| Compound | Space group | Case | observed | Theory | Remark | Computed smallest direct gap [eV] |
|---|---|---|---|---|---|---|
| GeO$_{4}$Sn | Cmmm | - | - | HSE | - | 2.826 |
| TiO2 | Pnma | +1.5% shear strain between [100] and [001] | unstrained TiO2 (anatase, I41/amd): smallest direct gap = 3.5 eV | HSE | - | 4.955 |
| Ca$_{2}$O$_{6}$SiTi | P4/mmm | +1% [110] uniaxial strain | - | HSE | - | 3.979 |
| MgScGaC2 | P-4m2 | - | - | DFT-LDA | doubtful: the gap is so narrow that the bands may be crossed or inverted | 0.100 |
| AlAsInP | Pmm2 | under an applied pressure of 0.5 GPa | - | GW (G0W0 from LDA) | - | 1.280 |
| W2Mo2S3Se5 | Cm | +1% biaxial strain in the (100) plane | - | GFN1-xTB (tight binding) | - | 1.409 |
| In$_{2}$N$_{5}$Sc$_{3}$ | I4/mmm | -3% biaxial strain parallel to (001), zero out-of-plane strain | - | PBE0 | - | 2.019 |
| emplectite (BiCuS$_{2}$) | - | - | band gap = 1.65 eV | DFT-LDA | - | 0.624 |
| cubic BaCl$_{2}$ | - | - | - | GW (G0W0 from PBE) | - | 7.917 |
| GeSi$_{2}$ | P3m1 | -3% [0001] uniaxial strain | - | GW (G0W0 from PBE) | - | 1.229 |
| Ge$_{7}$P$_{16}$Si$_{5}$ | P1 | - | - | HSE06@PBE | - | 0.918 |
| AlAsInSb | P-4m2 | - | - | r²SCAN | - | 0.452 |
| AlIn$_{2}$N$_{3}$ | P3m1 | - | - | B3LYP | - | 1.875 |
| Pb2SbVO6 | Amm2 | +2.25% biaxial strain in the (100) plane | - | DFT-LDA | - | 1.591 |
| zinc-blende AsGa | - | under biaxial strain of -2% in the (110) plane | unstrained AsGa (cubic, F-43m): band gap = 1.4 eV (298 K) | PBE+D3 | - | 0.366 |
| Cd$_{2}$SSe | P-4m2 | - | - | HSE | - | 1.829 |
| AsBiK$_{4}$Zn | R3m | - | - | optB88-vdW | - | 0.472 |
| Al$_{4}$B$_{3}$P$_{7}$ | Cm | - | - | DFT-LDA | - | 0.774 |
| GeHfO$_{8}$TiZr | I-4 | under biaxial strain of +2.4% in the (001) plane | - | BLYP | - | 3.216 |
| beta-Ge$_{3}$N$_{4}$ | P6$_{3}$/m | under biaxial strain of +3% in the (0001) plane | - | HSE06@PBE | - | 2.789 |
| SnTe | P63/mmc | started as wurtzite | SnTe (Fm-3m): band gap = 0.18 eV | HSE | - | 0.762 |
| rhombohedral GeTe | - | -2.4% biaxial strain parallel to (0001), zero out-of-plane strain | - | WC | doubtful: the gap is so narrow that the bands may be crossed or inverted | 0.299 |
| Cd$_{4}$Te$_{5}$Zn | Cm | under biaxial strain of -1.5% in the (001) plane | Cd0.8Zn0.2Te (alloy, F-43m): optical gap = 1.57 eV (300 K, transmission cut-on energy, optical transmission) | HSE06@PBE | - | 1.575 |
| HfS$_{4}$Sn | - | 2D sheet | - | HSE03 | - | 1.629 |
| LiZnNbO4 | P4122 | -1% biaxial strain in the (100) plane | - | GGA-PBE | - | 3.088 |
| W3MoSe7Te | Cm | +3.38% shear strain between [001] and [010] | - | r2SCAN+rVV10 | - | 1.283 |
| Cs$_{2}$I$_{6}$PbSn | Pmc2$_{1}$ | +1.5% biaxial strain parallel to (001), zero out-of-plane strain | Cs2I6PbSn (alloy, Pnma): band gap = 1.35 eV (film, optical absorption onset) | GGA-PBE | - | 2.201 |
| O$_{9}$Pb$_{3}$SnTi$_{2}$ | P4mm | -1.5% biaxial strain parallel to (001), zero out-of-plane strain | - | HSE03 | - | 3.159 |
| F$_{4}$KSc | I-4m2 | - | - | B3LYP | - | 8.284 |
| HfO$_{4}$Sn | P-4m2 | - | - | mBJ | - | 3.522 |
| S$_{3}$Ti | P2$_{1}$/m | - | band gap = 1.3 eV | HSE | - | 1.169 |
| AsGaP$_{2}$Se$_{6}$ | P2$_{1}$ | +2% biaxial strain parallel to (100), zero out-of-plane strain | - | PBE0@PBE | - | 1.796 |